Calculated properties

According to r2SCAN, Cr2Be3B (P63/mmc) has a theoretical density of 4.76 g/cm³, an energy relative to competing phases of 71 meV per atom, a cohesive energy (E_coh) of 4.31 eV per atom and an electronic density of states at the Fermi level N(EF) of 0.42 per eV per atom.
At the r2SCAN level, Cs2Li4Te3 (I4/mmm, tetragonal) shows an average volume per atom of 31.2 A^3/atom.
At the HSEsol level, KAgS2 (P4/mbm) shows a computed bandgap energy of 1.70 eV.
At the r2SCAN with independent particles and HSE06's gap, at long wavelengths level, YNbO4 (P2/c) (gap: HSE06, wavelength: 589, thickness: 500) shows an index of refraction n(λ → ∞) at the independent-particle level of 2.10 and a long-wavelength birefringence in the independent-particle approximation of 0.125.
According to r2SCAN+U, Li10Ni27Sn3O40 (P1) (remark: the magnetic order is undecided) has a net magnetization of 0.05 μB per atom.
According to r2SCAN+U, ScVF6 (Imma) has a theoretical density of 2.32 g/cm³ and an energy relative to competing phases of 24 meV per atom.
At the r2SCAN level, NpB4 (P4/mbm, tetragonal) shows a computed bandgap energy of 0.00 eV.
At the r2SCAN level, tetragonal SrTcO3 shows a net magnetization of 0.00 μB per atom.
According to r2SCAN, EuPt2Al2 (Fmmm, orthorhombic) has an average volume per atom of 19.4 A^3/atom.
At the PBE level, CaFeF5 (C2/c, monoclinic) shows an average volume per atom of 15.0 A^3/atom. Measurements on CaFeF5 (P21/c) find a volume of 14.11 Å³/atom (diffraction).
According to HSE06, RbBiF6 (R-3, rhombohedral) has an enthalpy of formation of -2.26 eV per atom.
At the r2SCAN level, ZrPdSn (P63mc, hexagonal) shows a theoretical density of 8.64 g/cm³, an energy relative to competing phases of 79 meV per atom, a cohesive energy (E_coh) of 5.13 eV per atom and an electronic density of states at the Fermi level N(EF) of 0.23 per eV per atom. Experiment gives ZrPdSn (AgAsMg type, F-43m) a density of 8.32 g/cm³ (powder, X-ray density).
At the r2SCAN level, ZrBeGa (P63/mmc, hexagonal) shows a theoretical density of 6.15 g/cm³, an energy relative to competing phases of -9 meV per atom, a cohesive energy (E_coh) of 4.66 eV per atom and an electronic density of states at the Fermi level N(EF) of 0.32 per eV per atom.
At the r2SCAN level, Sr2CoAl2O7 (P-421m, tetragonal) shows an enthalpy of formation of -2.70 eV per atom.
According to r2SCAN+U, ordered W0.5Mo0.5O3 (P21/c, monoclinic) has a rigidity modulus of 47.3 GPa and an E-modulus of 101 GPa.
According to r2SCAN+U+rVV10, CsTiCl4 (Amm2, orthorhombic) has a theoretical density of 2.88 g/cm³ and an energy relative to competing phases of 87 meV per atom.
At the r2SCAN+U level, RbCoO2 (Pnma) shows an enthalpy of formation of -1.38 eV per atom.
According to r2SCAN, MnCrF4 (I41md) has a current spin polarization along the optimal direction of 0.0 %, a largest altermagnetic splitting between spin-up and spin-down bands of 0.00 eV, an avg. altermagnetic splitting ΔE_avg of 0.000 eV and an energy by which the lowest altermagnetic ordering is favored over its best non-AM competitor of -8.7 meV per magnetic atom.
At the r2SCAN level, NiMn2FeO6 (R3) shows a largest atomic magnetic moment of 3.63 Bohr magnetons, a Js of 0.00 T, a magnitude of the spin polarisation P at the Fermi energy of 100 % and an energy by which FM order is favored over the best competing order of -134 meV per magnetic atom.
According to r2SCAN, Tl3Al2F9 (P-3m1) has a net magnetization of 0.00 μB per atom.
According to r2SCAN, Rb2S (Pnma) has a theoretical density of 3.19 g/cm³, an energy relative to competing phases of 14 meV per atom and a cohesive energy (E_coh) of 2.68 eV per atom. Experimentally, Rb2S (C1, Fm-3m) has a density of 2.912 g/cm³. Experimentally, Rb2S (Fm-3m) has a cohesive energy of 191.1 kcal/mol (experimental atomization energy per formula unit).
At the r2SCAN level, Y2ScIr (P21/c) shows a theoretical density of 6.78 g/cm³, an energy relative to competing phases of 27 meV per atom, a cohesive energy (E_coh) of 5.46 eV per atom and an electronic density of states at the Fermi level N(EF) of 1.05 per eV per atom.
At the r2SCAN level, Sc2FeSi2 (C2/m, monoclinic) shows a largest atomic magnetic moment of 1.90 Bohr magnetons, a Js of 0.00 T, a magnitude of the spin polarisation P at the Fermi energy of 0.0 % and an energy by which FM order is favored over the best competing order of -69 meV per magnetic atom.
According to r2SCAN, Cs2BiAlO4 (Pmn21) has an enthalpy of formation of -2.00 eV per atom.